[rigid-ion Morse (force field)] tetragonal Ba2SnO4 [#139]: volume per atom = 16.4 Å³ per atom [lab value: volume = 16.17 Å³/atom (diffraction)]
[DFT (PBE)] L12 Pt3In [#221], +0.8% (111) biaxial strain: volume per atom = 16.8 Å³ per atom [lab value: unstrained Pt3In (Pm-3m): volume = 15.86 Å³/atom (diffraction)]
[DFT (PBE)] tetragonal SrZn2Ge2 [#139]: volume per atom = 21.0 Å³ per atom
[revPBE+U] NaLaSn2O6 [P4/mmm], at 12 GPa: volume per atom = 12.9 Å³ per atom
[DFT (PBE)] rhombohedral GeSi4 [#166], +0.75% axial strain in the [1-100] direction: volume per atom = 21.1 Å³ per atom
[DFT (PBEsol)] Co2Pd3Si10 [I4/mmm], +0.8% biaxial strain in the (001) plane: volume per atom = 14.4 Å³ per atom
[DFT (PBEsol)] trigonal GaAlN2 [#156], +4.5% (0001) biaxial strain: volume per atom = 11.6 Å³ per atom
[DFT (PBEsol)] monoclinic SnCrO5 [#6]: volume per atom = 12.1 Å³ per atom
[vdW-DF-cx] rock-salt TaC [Fm-3m]: volume per atom = 11.1 Å³ per atom [lab value: volume = 11.04 Å³/atom (diffraction)]
[DFT (PBE)] tetragonal SrMg2 [#139]: volume per atom = 31.9 Å³ per atom [lab value: SrMg2 (P63/mmc): volume = 31.40 Å³/atom (diffraction)]
[MACE-MPA-0 (machine-learned potential)] rhombohedral GaAlO3 [#155]: volume per atom = 9.3 Å³ per atom
[DFT-LDA] wurtzite InP [#186], +3.6% axial strain in the [0001] direction: volume per atom = 25.4 Å³ per atom [lab value: unstrained InP (F-43m): volume = 25.27 Å³/atom (diffraction)]